DFT results

When InGaPAs (Pmm2) (+1% biaxial strain in the (100) plane) is calculated with PET-MAD-S 1.6+D3(BJ) (machine-learned potential), the mean atomic volume is 24.1 Å^3/atom.
We ran GFN1-xTB (tight binding) on hexagonal WS3 (P6/mmm) (under 1 GPa pressure) and found that its mean atomic volume is 27.3 Å^3/atom.
When Cd2ZnS3 (Imm2) is calculated with PET-OMat-S (machine-learned potential), the mean atomic volume is 24.0 Å^3/atom.
When monoclinic WSiC2 (Pm) (uniaxially strained by +1% along [010]) is calculated with PBE, the mean atomic volume is 11.8 Å^3/atom.
We ran PBEsol on A15 V3Ge (uniaxially strained by +1% along [111]) and found that its mean atomic volume is 13.2 Å^3/atom. In the lab, unstrained V3Ge (Pm-3n) shows a volume of 13.69 Å³/atom (diffraction).
We ran r2SCAN on hexagonal PtAu (P-6m2) ((0001) biaxial strain, ε = +0.75%) and found that its mean atomic volume is 16.5 Å^3/atom.
We ran MACE-MPA-0 (machine-learned potential) on cubic ordered IrIn1.25Ga0.75 (P-43m) and found that its mean atomic volume is 20.4 Å^3/atom.
We ran LDA on gray Se (uniaxially strained by -2.25% along [11-20]) (remark: doubtful: it relaxed to a cell whose proportions differ from the given one's by over 8%) and found that its mean atomic volume is 23.3 Å^3/atom. Experimentally, unstrained Se (P3121) has a volume of 26.10 Å³/atom (diffraction).
When Pb3Se2Te (P-3m1) (-0.75% biaxial strain in the (0001) plane) is calculated with GFN1-xTB (tight binding), the mean atomic volume is 27.2 Å^3/atom.
We ran PBEsol on GeSi2C2Sn (Imm2) (at 6 GPa) and found that its mean atomic volume is 14.3 Å^3/atom.
We ran MACE-MPA-0 (machine-learned potential) on CdZnS2 (P-4m2) (P-4m2 order) and found that its mean atomic volume is 23.0 Å^3/atom.
When CuPt-ordered GaP0.5As0.5 (uniaxially strained by +1% along [11-20]) is calculated with GFN1-xTB (tight binding), the mean atomic volume is 23.3 Å^3/atom.